| formula | space group | theory | remark | highest zone-center phonon [cm⁻¹] | expt. |
|---|---|---|---|---|---|
| yttrium metaborate (YB3O6) | P1, triclinic | r²SCAN | without LO-TO splitting | 1476 | - |
| PbTe3Tl4 | I4/mcm, tetragonal | r2SCAN+rVV10 | without LO-TO splitting | 102 | - |
| F5GaMg | C222_1, orthorhombic | r2SCAN+rVV10 | without LO-TO splitting | 627 | - |
| tin difluoride (SnF2) | Ama2, orthorhombic | r²SCAN | without LO-TO splitting | 387 | - |
| Be2F5Rb | P321, trigonal | r²SCAN | without LO-TO splitting | 968 | - |
| F4Hg3O4Te2 | P-1, triclinic | HSE06 | without LO-TO splitting | 808 | - |
| thallium monofluoride (TlF) | F-43m, cubic | r2SCAN+rVV10 | without LO-TO splitting | 165 | - |
| B3F12K2Na | P-3c1, trigonal | r2SCAN+rVV10 | without LO-TO splitting | 1155 | - |
| BaNbO2N | Pmc21 | r2SCAN+rVV10 | without LO-TO splitting | 937 | - |
| Na4C2N4H2(CN2) | C2 | r²SCAN | without LO-TO splitting | 3320 | - |
| Be2Al2S5 | C2 | r²SCAN | without LO-TO splitting | 589 | - |
| Ba2PdTe | R-3m, rhombohedral | r2SCAN+rVV10 | without LO-TO splitting | 115 | - |
| Br3GeNa | R3c, rhombohedral | r2SCAN+rVV10 | without LO-TO splitting | 219 | - |
| AuS2Sc | R-3m, rhombohedral | r2SCAN+rVV10 | without LO-TO splitting | 422 | - |
| P2SrZn2 | P-3m1, trigonal | r2SCAN+rVV10 | without LO-TO splitting | 307 | P2SrZn2 (P-3m1): highest zone-centre phonon = 313 cm⁻¹ (film, Raman) |
| B2Ba3O12Ti3 | P31m, trigonal | r²SCAN | without LO-TO splitting | 1326 | - |
| AlGaMgSe4 | I-4, tetragonal | r2SCAN+rVV10 | without LO-TO splitting | 368 | - |
| O11P2Si2Zn2 | C2, monoclinic | r²SCAN | without LO-TO splitting | 1197 | - |
| KLi2F3 | I4/mmm | r2SCAN+rVV10 | without LO-TO splitting | 522 | - |
| S3SeSiSr2 | P2_1, monoclinic | r²SCAN | without LO-TO splitting | 532 | - |
| BiBr5Tl2 | Pnma, orthorhombic | r2SCAN+rVV10 | without LO-TO splitting | 157 | - |
| yttrium selenide fluoride (YSeF) | Cmcm, orthorhombic | r2SCAN+D4 | without LO-TO splitting | 418 | - |
| CuLiO2 | C2/m, monoclinic | r2SCAN+rVV10 | without LO-TO splitting | 668 | - |
| Ra2SrCl6 | Immm | r2SCAN+rVV10 | without LO-TO splitting | 192 | - |
| BrClSr | P4/nmm, tetragonal | r²SCAN | without LO-TO splitting | 230 | - |
| B2KO6P | Pna2_1, orthorhombic | r2SCAN+rVV10 | without LO-TO splitting | 1480 | - |
| zinc hexathiohypodiphosphate (Zn2P2S6) | C2/m, monoclinic | r2SCAN+rVV10 | without LO-TO splitting | 568 | highest zone-centre phonon = 577.5 cm⁻¹ (293 K, Raman) |
| Cu2As3P | Pc | r²SCAN | without LO-TO splitting | 390 | - |
| As2BeLi2Zn | P-4m2, tetragonal | r²SCAN | without LO-TO splitting | 425 | - |
| NbO(AsO4) | P4/n | r²SCAN | without LO-TO splitting | 980 | - |
| F4Li2Mg | Cmmm, orthorhombic | r²SCAN | without LO-TO splitting | 582 | - |
| RbAsF6 | R-3 | r²SCAN | without LO-TO splitting | 663 | - |